{"formula": "C15 HfZn2", "sg": "Fd-3m", "case": "Cu substituting for Zn, 25% Cu", "xc": "PBEsol", "electronic DOS in a window of about ±0.4 eV centered on the Fermi energy [states/eV per atom]": 0.975}
{"formula": "Tl2VCS", "sg": "P-6m2", "xc": "PBEsol", "electronic DOS in a window of about ±0.4 eV centered on the Fermi energy [states/eV per atom]": 0.501, "spin polarization near the Fermi level [%]": 47.30, "maximum atom-resolved spin moment [μB]": 0.709}
{"formula": "FeSe", "sg": "P4/nmm", "case": "sheet, 1 layer", "xc": "revPBE", "remark": "doubtful", "workfunction [eV]": 4.11, "experiment": "FeSe (P4/nmm): work function 5.05 eV (on the (001) face, by laser photoemission, on a cleaved crystal)"}
{"formula": "CoFe", "sg": "C2/m", "case": "neutral Fe vacancy (next to 4 Co and 4 Fe), 24-atom cell", "xc": "PBE", "electronic DOS in a window of about ±0.4 eV centered on the Fermi energy [states/eV per atom]": 0.821, "spin polarization near the Fermi level [%]": -55.79, "total magnetic moment per cell [μB]": 49.93, "maximum atom-resolved spin moment [μB]": 2.763}
{"formula": "Ga2TeS", "sg": "R3m", "case": "sheet, 1 layer", "xc": "r²SCAN+D3(BJ)", "enthalpy of formation [eV atom⁻¹]": -0.48}
{"formula": "beta-tin(II) fluoride", "xc": "PBEsol", "theoretical energy gap [eV]": 3.08}
{"formula": "lead diiodide (PbI2)", "sg": "P6_3mc", "case": "2D sheet, layer count 3", "xc": "HSE06@PBE", "ionization potential (IP) [eV]": 6.59}
{"formula": "(100) CoAg2Cu surface", "sg": "Ama2", "case": "film 8.6 angstroms in thickness", "xc": "PBEsol", "avg. NN distance r_NN [Å]": 2.505, "film thickness (nucleus to nucleus) [Å]": 6.887, "minimum nearest-neighbour distance [Å]": 2.246}
{"formula": "YScInN3", "sg": "P3m1", "case": "neutral Y vacancy, supercell of 24 atoms", "xc": "AM05", "remark": "doubtful", "total magnetic moment per cell [μB]": 0.309, "maximum atom-resolved spin moment [μB]": 0.086}
{"formula": "α-quartz SiO2", "sg": "P3121", "case": "B substituting for Si, 1 in 9", "xc": "MACE-MPA-0 (machine-learned potential)", "substitutional energy [eV]": 3.65}
{"formula": "WMoGe2Si2", "case": "slab model of the (100) surface, approximately 8 Å thick, indexed in the ordered unit cell, with V on the outermost Ge sites", "xc": "PBE", "electronic DOS in a window of about ±0.2 eV centered on the Fermi energy [states/eV per atom]": 0.778, "spin polarization near the Fermi level [%]": 19.87, "maximum atom-resolved spin moment [μB]": 0.929}
{"formula": "ZrTaNbGa9", "sg": "Cm", "xc": "PBE", "mean atomic volume [A^3/atom]": 16.7}
{"formula": "LaYNb2O8", "sg": "C2", "case": "Ta substituting for Nb (site 2 of 2), substituted fraction x = 1/4", "xc": "r2SCAN", "remark": "doubtful: it includes the strain energy of another functional's geometry", "substitutional energy [eV]": -1.11}
{"formula": "SrCuZnGe2", "sg": "I-4m2", "case": "(100) surface, 4.2 Å film", "xc": "PBEsol", "avg. NN distance r_NN [Å]": 2.584, "film thickness (nucleus to nucleus) [Å]": 2.647, "minimum nearest-neighbour distance [Å]": 2.423}
{"formula": "ordered Rb0.5K0.5Sr3", "sg": "P-6m2", "xc": "r²SCAN+D4", "remark": "doubtful: it includes the strain energy of another functional's geometry", "enthalpy of formation [eV atom⁻¹]": 0.13}
{"formula": "metallic rhodium (Rh)", "case": "(111) surface plane, film 8.8 angstroms in thickness", "xc": "PET-MAD-S 1.6 (machine-learned potential)", "surface formation energy [J m⁻²]": 2.26}
{"formula": "MgSiO3", "sg": "C2/m", "case": "(100) surface, 20.7 Å film", "xc": "PBE+D3(BJ)", "remark": "doubtful: it includes the strain energy of another functional's geometry", "surface formation energy [J m⁻²]": 1.27}
{"formula": "In2Al2N3As", "sg": "Pm", "case": "Si substituting for As, substituted fraction x = 1/4", "xc": "PBE", "remark": "doubtful", "total magnetic moment per cell [μB]": 0.387, "maximum atom-resolved spin moment [μB]": 0.181}
{"formula": "(001) rock-salt indium(III) arsenide surface", "sg": "Fm-3m", "case": "film 8.5 angstroms in thickness", "xc": "PW91", "surface formation energy [J m⁻²]": 0.39, "experiment": "InAs (F-43m): surface energy 0.43 J/m² (single crystal, (110) face, indentation)"}
{"formula": "CdCl2", "sg": "R-3m", "case": "sheet, 1 layer", "xc": "r²SCAN+D3(BJ)", "theoretical direct band gap [eV]": 4.596, "experiment": "bulk CdCl2 (R-3m): band gap 6.4 eV (single crystal, near-normal-incidence reflectance)"}
{"formula": "(10-10) MgCo2 surface", "sg": "P6_3/mmc", "case": "film 4.1 angstroms in thickness", "xc": "PBEsol", "theoretical energy gap [eV]": 0.00}
{"formula": "(100) alpha-magnesium dihydride surface", "sg": "P4_2/mnm", "case": "film 13.5 angstroms in thickness", "xc": "HSE06@PBE", "theoretical energy gap [eV]": 4.50}
{"formula": "MoReS4", "case": "2D sheet", "xc": "PBEsol", "unit-cell edge length a [Å]": 3.082, "lattice parameter b [Å]": 5.461, "avg. NN distance r_NN [Å]": 2.380, "geometric thickness (center to center of the outermost atoms) [Å]": 3.297, "avg. distance from S to its 3 NNs [Å]": 2.397}
{"formula": "MgBrI", "sg": "P3m1", "case": "sheet, 2 layers", "xc": "LDA", "theoretical direct band gap [eV]": 3.225}
{"formula": "antimony(III) sulfide (Sb2S3)", "sg": "Pnma", "xc": "PBE+D3", "mean atomic volume [A^3/atom]": 24.8, "experiment": "volume 24.33 Å³/atom (225 K, diffraction)"}
{"formula": "indium(II) sulfide (InS)", "sg": "C2/m", "case": "2D sheet, layer count 3", "xc": "r²SCAN+D4", "harmonic mean of the directional hole effective masses [mₑ]": 1.419}
{"formula": "Mn2AsPS6", "case": "sheet", "xc": "PBEsol", "remark": "doubtful", "ionization potential (IP) [eV]": 4.87}
{"formula": "WS3", "sg": "P4/ncc", "case": "sheet, 2 layers", "xc": "PET-OMat-S+D3(BJ) (machine-learned potential)", "cleavage energy [J m⁻²]": 0.39}
{"formula": "ordered Mg0.5Zn0.5F2", "case": "slab model of the (100) surface, ~13 Å thick ({110} of the parent tetragonal lattice)", "xc": "PBE+U", "theoretical energy gap [eV]": 4.41}
{"formula": "(10-10) CrPtTe4 surface", "sg": "P-3m1", "case": "film 10.3 angstroms in thickness", "xc": "PBEsol", "magnetization M [μ_B/atom]": 0.44}
{"formula": "(10-10) 4H-carborundum surface", "sg": "P6_3mc", "case": "H-terminated 10.7 Å slab", "xc": "PBE", "ionization potential (IP) [eV]": 4.99}
{"formula": "(11-20) WC-type niobium mononitride surface", "case": "film 5.9 angstroms in thickness", "xc": "PBEsol", "electronic DOS in a window of about ±0.2 eV centered on the Fermi energy [states/eV per atom]": 0.627}